Crystal & Symmetry & Case & Theory & Remark & Result & expt. \\
\hline
Al5As3Sb2 & Cm & - & HSE06 hybrid DFT & - & theoretical widest gap near the Fermi level 1.328 eV; theoretical gap between filled and empty levels 1.328 eV & - \\
Li$_2$VGeO$_5$ & P4/nmm & tin incorporated on the germanium sublattice ($\mathrm{Sn_{Ge}}$), 1 out of 4 & BEEF-vdW & - & net spin moment of the cell 4 μB; largest spin moment on one atom 0.971 μB & - \\
NbW2 & P-3m1 & neutral W vacancy (next to 3 Nb and 5 W), 36-atom cell, Nb-rich & r2SCAN meta-GGA & - & formation energy 4.2 eV & - \\
(11$\bar{2}$0) ilmenite-type nickel titanium trioxide surface & - & 10.0 Å slab & r2SCAN+rVV10 & not the ground state & theoretical band gap 1.6 eV & - \\
Ag-Sn-Bi compound AgSn$_2$Bi & Cmcm & (001) surface, 17.1 Å slab & HSE06 hybrid DFT & doubtful: it includes the strain energy of another functional's geometry & surface energy 0.5 J/m² & - \\
Cr-Pd-Au compound CrPd$_2$Au$_6$ & C2/m & - & r2SCAN meta-GGA & not the ground state & shortest distance between two atoms 2.805 Å & - \\
strontium zirconium aluminum oxide Sr$_2$ZrAlO$_6$ & Fm$\bar{3}$m & neutral antisite zirconium on the strontium sublattice (ZrSr), 30-atom host supercell & DFT (PBEsol) & - & density of states within about 0.4 eV of the Fermi level 0.414 states/eV per atom & - \\
Ca4AuAgN2 & Amm2 & (010) surface, 5.3 Å film & DFT-LDA & - & work function 2.5 eV & - \\
lanthanum indium germanide La$_2$InGe & Amm2 & (010) surface, 4.6 Å slab & r2SCAN meta-GGA & - & mean distance to the nearest neighbour 2.919 Å; distance between the film's outermost nuclei 2.904 Å; shortest distance between two atoms 2.797 Å & - \\
Ni5GeAs2 & Immm & (001) surface, 5.6 Å film & HISS & - & work function 5.7 eV & - \\
tantalum cobalt silicide Ta$_2$CoSi$_2$ & Immm & - & DFT (PBEsol) & doubtful: it relaxed to a cell whose proportions differ from the given one's by over 8% & volume 14 Å³ per atom & - \\
V$_2$CSn MAX phase & - & - & r2SCAN meta-GGA & - & lattice constant a 3.116 Å; lattice constant c 12.83 Å; density 7.157 g/cm³; mean distance to the nearest neighbour 2.251 Å; shortest distance between two atoms 2.044 Å & a = 2.979, c = 13.444 Å \\